vdW-DF2 run on YbFe2O4 in R-3m finished: lattice parameter a = 3.539 Å, length of lattice vector c = 25.867 Å [experimental value: a = 3.45 Å]
LAK run on spinel CuV2S4 finished: lattice parameter a = 10.008 Å [experimental value: a = 9.824 Å (spinel)]
DFT-LDA run on cubic Laves phase GdPt2 finished: lattice parameter a = 7.559 Å [experimental value: a = 7.577 Å (C15 Cu2Mg type)]
DFT (PBE) run on rock salt europium(II) telluride finished: lattice parameter a = 6.522 Å [experimental value: a = 6.597 Å]
LAK run on HoAu3 in Pmmn finished: lattice parameter a = 5.071 Å, unit-cell parameter b = 6.452 Å, length of lattice vector c = 5.181 Å [experimental value: a = 4.966, b = 6.06, c = 5.086 Å (diffraction, on the paper's own axes)]
rev-vdW-DF2 run on Ti2AlC MAX phase in P63/mmc finished: lattice parameter a = 3.056 Å, length of lattice vector c = 13.663 Å [experimental value: a = 3.06, c = 13.647 Å (powder XRD)]
r2SCAN meta-GGA run on hemimorphite (Zn4Si2O7(OH)2·H2O) finished: lattice parameter a = 8.423 Å, unit-cell parameter b = 10.719 Å, length of lattice vector c = 5.089 Å [experimental value: a = 8.367, b = 10.73, c = 5.115 Å (diffraction, on the paper's own axes)]
HSE06+D3 run on Na2IrO3 (sodium iridate) in C2/m finished: lattice parameter a = 5.391 Å, unit-cell parameter b = 9.282 Å, length of lattice vector c = 5.469 Å, β angle = 109.41 ° [experimental value: a = 5.427, b = 9.395, c = 5.614 Å (monoclinic honeycomb, single crystal, x-ray diffraction, on the paper's own axes)]
r2SCAN+D3 run on Ba6Al4(B6O13)(B6O14)(BO3)2 in P-1 finished: lattice parameter a = 7.002 Å, unit-cell parameter b = 13.858 Å, length of lattice vector c = 14.710 Å, angle between the b and c axes = 86.45 °, β angle = 89.04 °, lattice angle γ = 83.32 °
LAK run on C15 GdFe2 in Fd-3m finished: lattice parameter a = 7.603 Å [experimental value: a = 7.36 Å (degassed in ultrahigh vacuum at about 950 C)]
optB88-vdW run on monoclinic Sr2CaWO6 finished: lattice parameter a = 5.771 Å, unit-cell parameter b = 5.895 Å, length of lattice vector c = 10.048 Å, β angle = 125.19 ° [experimental value: a = 5.77, b = 5.854 Å (powder X-ray diffraction, on the paper's own axes)]
r2SCAN0 run on W18O49 in P2/m finished: lattice parameter a = 13.967 Å, unit-cell parameter b = 3.755 Å, length of lattice vector c = 17.614 Å, β angle = 110.63 ° [experimental value: a = 18.318, b = 3.783, c = 14.028 Å (diffraction structure refinement, on the paper's own axes)]
LAK run on IrS2 (iridium(IV) sulfide) in Pnma finished: lattice parameter a = 20.162 Å, unit-cell parameter b = 3.610 Å, length of lattice vector c = 5.724 Å [experimental value: a = 19.791, b = 3.567, c = 5.624 Å (diffraction, on the paper's own axes)]
r2SCAN-L run on D022 niobium trialuminide finished: lattice parameter a = 3.826 Å, length of lattice vector c = 8.561 Å [experimental value: a = 3.844, c = 8.605 Å (D022)]
r2SCAN meta-GGA run on K2EuGeSe5 in P21/c finished: lattice parameter a = 11.836 Å, length of lattice vector c = 8.885 Å, β angle = 90.31 °
B3LYP run on Lu5In3 in P63/mcm finished: lattice parameter a = 8.905 Å, length of lattice vector c = 6.518 Å
vdW-DF-cx run on OsGe2 (osmium digermanide) in C2/m finished: lattice parameter a = 9.015 Å, unit-cell parameter b = 3.098 Å, length of lattice vector c = 7.679 Å, β angle = 119.18 °
rev-vdW-DF2 run on NaCl-type cerium mononitride finished: lattice parameter a = 5.034 Å [experimental value: a = 5.023 Å (NaCl type)]
r2SCAN0 run on TiOCl (titanium(III) oxychloride) in Pmmn finished: lattice parameter a = 3.407 Å, unit-cell parameter b = 3.760 Å, length of lattice vector c = 8.285 Å [experimental value: a = 3.354 Å (295 K, powder X-ray Rietveld refinement, on the paper's own axes)]
B3LYP run on KVO3 (potassium metavanadate) in Pbcm finished: lattice parameter a = 5.387 Å, unit-cell parameter b = 10.911 Å, length of lattice vector c = 5.722 Å [experimental value: a = 5.176, b = 10.794, c = 5.68 Å (diffraction, on the paper's own axes)]
PBE0 run on Rb2ZrF6 (rubidium hexafluorozirconate) in P-3m1 finished: lattice parameter a = 6.210 Å, length of lattice vector c = 4.874 Å [experimental value: a = 6.16, c = 4.82 Å (X-ray diffraction)]
DFT (PBE) run on cubic perovskite potassium magnesium trifluoride finished: lattice parameter a = 4.054 Å [experimental value: a = 3.986 Å (cubic perovskite)]
r2SCAN meta-GGA run on Cs3Sb2Br9 (cesium antimony bromide) in P-3m1 finished: lattice parameter a = 7.983 Å [experimental value: a = 7.896, c = 9.699 Å (trigonal layered halide perovskite, synchrotron powder XRD)]
PBE+D3 run on gamma-titanium aluminide finished: lattice parameter a = 2.783 Å, length of lattice vector c = 4.012 Å [experimental value: TiAl (tetragonal P4/mmm): a = 2.831, c = 4.067 Å (phase in multiphase Ta-doped Ti-Al alloy, XRD Rietveld refinement)]
r2SCAN0 run on NaClO3 in P213 finished: lattice parameter a = 6.499 Å [experimental value: a = 6.58 Å (G0_1 (NaClO3 type), diffraction)]
PBE0 run on Cs2ZnSn3Se8 in P212121 (remark: it relaxed far from the starting structure) finished: lattice parameter a = 7.877 Å, unit-cell parameter b = 13.766 Å, length of lattice vector c = 18.659 Å [experimental value: a = 7.815, b = 12.653, c = 18.375 Å (293 K, diffraction, on the paper's own axes)]
BEEF-vdW run on tetragonal CsAuBr3 perovskite in I4/mmm finished: lattice parameter a = 8.080 Å, length of lattice vector c = 11.892 Å [experimental value: a = 7.787 Å (tetragonal distorted perovskite, single crystal, 298 K, single-crystal X-ray diffraction)]
r2SCAN meta-GGA run on calcite CaCO3 in R-3c finished: lattice parameter a = 4.997 Å, length of lattice vector c = 16.972 Å [experimental value: a = 4.99, c = 17.002 Å (trigonal)]
BLYP run on defect chalcopyrite mercury gallium selenide finished: lattice parameter a = 6.042 Å, length of lattice vector c = 11.272 Å [experimental value: a = 5.71 Å]
DFT (PBEsol) run on Bi2ZnB2O7 (bismuth zinc oxyborate) in Pba2 finished: lattice parameter a = 10.795 Å, unit-cell parameter b = 10.949 Å, length of lattice vector c = 4.895 Å [experimental value: a = 10.823, b = 11.016, c = 4.884 Å (293 K, diffraction, on the paper's own axes)]
optB86b-vdW run on Na2ZnSn2S6 in Fdd2 finished: lattice parameter a = 13.045 Å, unit-cell parameter b = 23.497 Å, length of lattice vector c = 7.252 Å [experimental value: a = 12.951, b = 23.58, c = 7.285 Å (293 K, diffraction, on the paper's own axes)]
optB86b-vdW run on perovskite sodium manganese trifluoride finished: lattice parameter a = 5.772 Å, unit-cell parameter b = 7.987 Å, length of lattice vector c = 5.513 Å [experimental value: a = 5.747, b = 8.004, c = 5.548 Å (diffraction, on the paper's own axes)]